DFT results

Q: What does r2SCAN give for fluorite-type Al2Cu [Fm-3m]?
A: The polycrystalline longitudinal sound velocity is 6.799 km s⁻¹, the transverse sound velocity vt of the polycrystalline aggregate is 3.927 km s⁻¹ and the Debye temperature from elastic constants is 518.4 K.
Experiment gives Al2Cu (I4/mcm) a Debye temperature of 402 K (single crystal, from elastic constants, pulse-echo-overlap elastic constants at 4.2 K).

Task: estimate the PBEsol result for orthorhombic FePt5 [Cmmm].
Answer: polycrystalline longitudinal sound velocity 4.488 km s⁻¹, transverse sound velocity vt of the polycrystalline aggregate 2.202 km s⁻¹ and Debye temperature from elastic constants 301.5 K

Task: estimate the PBEsol result for monoclinic Sc2GaCu3O6 [C2/m] (remark: doubtful: it relaxed to a cell whose proportions differ from the given one's by over 8%).
Answer: polycrystalline longitudinal sound velocity 6.503 km s⁻¹, transverse sound velocity vt of the polycrystalline aggregate 3.069 km s⁻¹ and Debye temperature from elastic constants 448.2 K

Task: estimate the PBEsol result for Mg3HfZr5 [Cm].
Answer: polycrystalline longitudinal sound velocity 4.649 km s⁻¹, transverse sound velocity vt of the polycrystalline aggregate 2.619 km s⁻¹ and Debye temperature from elastic constants 307.0 K

Task: estimate the PBEsol result for monoclinic SrMgAg2AlIn [C2/m].
Answer: polycrystalline longitudinal sound velocity 3.974 km s⁻¹, transverse sound velocity vt of the polycrystalline aggregate 2.189 km s⁻¹ and Debye temperature from elastic constants 255.5 K

Q: What does HISS give for monoclinic Ba5SrS2Se4 [C2/m]?
A: The polycrystalline longitudinal sound velocity is 4.055 km s⁻¹, the transverse sound velocity vt of the polycrystalline aggregate is 2.340 km s⁻¹ and the Debye temperature from elastic constants is 238.2 K.

Task: estimate the HISS result for MgTiIrRh [F-43m].
Answer: polycrystalline longitudinal sound velocity 6.079 km s⁻¹, transverse sound velocity vt of the polycrystalline aggregate 3.553 km s⁻¹ and Debye temperature from elastic constants 484.5 K

Task: estimate the HSE06 result for tetragonal Fe4AlGa3Ge4 [I4mm].
Answer: polycrystalline longitudinal sound velocity 6.153 km s⁻¹, transverse sound velocity vt of the polycrystalline aggregate 3.635 km s⁻¹ and Debye temperature from elastic constants 497.1 K

Task: estimate the LDA result for cubic Y3SnAs4 [Pm-3m].
Answer: polycrystalline longitudinal sound velocity 4.834 km s⁻¹, transverse sound velocity vt of the polycrystalline aggregate 2.699 km s⁻¹ and Debye temperature from elastic constants 313.3 K

Task: estimate the HSEsol result for cubic Ba3SrMg4 [Im-3m].
Answer: polycrystalline longitudinal sound velocity 3.353 km s⁻¹, transverse sound velocity vt of the polycrystalline aggregate 2.043 km s⁻¹ and Debye temperature from elastic constants 197.2 K

Task: estimate the PBEsol result for cubic Zn4Te3Se [P-43m].
Answer: polycrystalline longitudinal sound velocity 3.909 km s⁻¹, transverse sound velocity vt of the polycrystalline aggregate 2.101 km s⁻¹ and Debye temperature from elastic constants 234.3 K

Q: What does PBEsol give for Zr2TaMo3 [P2/m]?
A: The polycrystalline longitudinal sound velocity is 4.982 km s⁻¹, the transverse sound velocity vt of the polycrystalline aggregate is 2.321 km s⁻¹ and the Debye temperature from elastic constants is 300.5 K.

Task: estimate the PBEsol result for monoclinic Rb2SiGeH6 [Pm].
Answer: polycrystalline longitudinal sound velocity 2.961 km s⁻¹, transverse sound velocity vt of the polycrystalline aggregate 1.682 km s⁻¹ and Debye temperature from elastic constants 215.6 K

Task: estimate the PBEsol result for triclinic MoWV8 [P-1].
Answer: polycrystalline longitudinal sound velocity 5.739 km s⁻¹, transverse sound velocity vt of the polycrystalline aggregate 2.390 km s⁻¹ and Debye temperature from elastic constants 338.6 K

Task: estimate the PBEsol result for orthorhombic Al4PAsSb2 [Amm2].
Answer: polycrystalline longitudinal sound velocity 5.412 km s⁻¹, transverse sound velocity vt of the polycrystalline aggregate 3.026 km s⁻¹ and Debye temperature from elastic constants 342.2 K

Task: estimate the PBEsol result for monoclinic Y2Ag2Se3S [Cm].
Answer: polycrystalline longitudinal sound velocity 3.697 km s⁻¹, transverse sound velocity vt of the polycrystalline aggregate 1.923 km s⁻¹ and Debye temperature from elastic constants 222.0 K

Q: What does PBEsol give for orthorhombic MgCuAl [Imma]?
A: The polycrystalline longitudinal sound velocity is 6.324 km s⁻¹, the transverse sound velocity vt of the polycrystalline aggregate is 3.715 km s⁻¹ and the Debye temperature from elastic constants is 491.7 K.

Task: estimate the PET-OMat-S (machine-learned potential) result for cubic InNiSn [F-43m].
Answer: polycrystalline longitudinal sound velocity 3.937 km s⁻¹, transverse sound velocity vt of the polycrystalline aggregate 2.078 km s⁻¹ and Debye temperature from elastic constants 254.0 K

Task: estimate the PET-OMat-S (machine-learned potential) result for cubic FeNbF6 [Fm-3m].
Answer: polycrystalline longitudinal sound velocity 5.672 km s⁻¹, transverse sound velocity vt of the polycrystalline aggregate 2.675 km s⁻¹ and Debye temperature from elastic constants 348.0 K

Task: estimate the MACE-MPA-0 (machine-learned potential) result for cubic W2CrFe [Fm-3m].
Answer: polycrystalline longitudinal sound velocity 5.346 km s⁻¹, transverse sound velocity vt of the polycrystalline aggregate 2.577 km s⁻¹ and Debye temperature from elastic constants 361.8 K

Task: estimate the PBEsol result for tetragonal MgMnSn [P4/nmm].
Answer: polycrystalline longitudinal sound velocity 4.136 km s⁻¹, transverse sound velocity vt of the polycrystalline aggregate 2.184 km s⁻¹ and Debye temperature from elastic constants 270.2 K

Task: estimate the PET-MAD-S 1.6 (machine-learned potential) result for monoclinic Sn2SiGe4C [Cm].
Answer: polycrystalline longitudinal sound velocity 4.902 km s⁻¹, transverse sound velocity vt of the polycrystalline aggregate 2.744 km s⁻¹ and Debye temperature from elastic constants 325.7 K

Q: What does PET-OMat-S (machine-learned potential) give for cubic ZrNiCu4 [F-43m]?
A: The polycrystalline longitudinal sound velocity is 4.971 km s⁻¹, the transverse sound velocity vt of the polycrystalline aggregate is 2.455 km s⁻¹ and the Debye temperature from elastic constants is 346.5 K.

Q: What does PBEsol give for cubic Ti4Pd3PtGe4 [P-43m]?
A: The polycrystalline longitudinal sound velocity is 5.330 km s⁻¹, the transverse sound velocity vt of the polycrystalline aggregate is 2.659 km s⁻¹ and the Debye temperature from elastic constants is 345.1 K.

Task: estimate the PBEsol result for W2TaMo3 [Cmm2].
Answer: polycrystalline longitudinal sound velocity 5.523 km s⁻¹, transverse sound velocity vt of the polycrystalline aggregate 2.920 km s⁻¹ and Debye temperature from elastic constants 387.4 K

Q: What does SevenNet-l3i5 (machine-learned potential) give for MnIrCo4 [F-43m]?
A: The polycrystalline longitudinal sound velocity is 6.274 km s⁻¹, the transverse sound velocity vt of the polycrystalline aggregate is 3.209 km s⁻¹ and the Debye temperature from elastic constants is 468.4 K.

Task: estimate the rigid-ion Morse (force field) result for BaCaGe2O6 [Fm-3m].
Answer: polycrystalline longitudinal sound velocity 7.464 km s⁻¹, transverse sound velocity vt of the polycrystalline aggregate 4.189 km s⁻¹ and Debye temperature from elastic constants 618.3 K

Task: estimate the HSE06 result for HfZr2BC [C2/c].
Answer: polycrystalline longitudinal sound velocity 6.166 km s⁻¹, transverse sound velocity vt of the polycrystalline aggregate 3.712 km s⁻¹ and Debye temperature from elastic constants 484.3 K

Task: estimate the PBEsol result for magnesia.
Answer: polycrystalline longitudinal sound velocity 9.612 km s⁻¹, transverse sound velocity vt of the polycrystalline aggregate 5.964 km s⁻¹ and Debye temperature from elastic constants 930.0 K
Experiment gives it a longitudinal speed of sound of 9.661 km/s, a transverse speed of sound of 6.05 km/s (periclase, 298 K, isotropic aggregate (VRH)) and a Debye temperature of 945 K (300 K, from elastic constants).

Task: estimate the PBEsol result for Mg2ZnCd3Se6 [P1].
Answer: polycrystalline longitudinal sound velocity 3.894 km s⁻¹, transverse sound velocity vt of the polycrystalline aggregate 1.828 km s⁻¹ and Debye temperature from elastic constants 205.7 K

Task: estimate the PBEsol result for monoclinic HfZr5N2 [C2].
Answer: polycrystalline longitudinal sound velocity 5.482 km s⁻¹, transverse sound velocity vt of the polycrystalline aggregate 2.918 km s⁻¹ and Debye temperature from elastic constants 373.1 K

Task: estimate the PBEsol result for NbTaC [P21/m].
Answer: polycrystalline longitudinal sound velocity 6.035 km s⁻¹, transverse sound velocity vt of the polycrystalline aggregate 3.296 km s⁻¹ and Debye temperature from elastic constants 457.2 K